Calculated properties

tetragonal BaSr₂Zr₃O₉ (space group P4/mmm, No. 123), fixed BaSr₂Ti₃O₉ cell | GGA-PBEsol | calculated energy gap 3.29 eV
tetragonal InPS₄ (space group I-4, No. 82), uniaxially strained by +3% along [100] | HSE06@PBE | calculated energy gap 3.32 eV; vs experimental value: unstrained InPS4 (I-4): band gap = 3.44 eV
rhombohedral MoV₄P₅ (space group R-3m, No. 166), at a pressure of 8 GPa | GGA-PBE | calculated energy gap 0.00 eV
CdZn3O4 (space group Amm2) | PBE0@PBE | calculated energy gap 2.67 eV; vs experimental value: CdZn3O4 (alloy, P63mc): band gap = 2.46 eV (film, near-band-edge luminescence)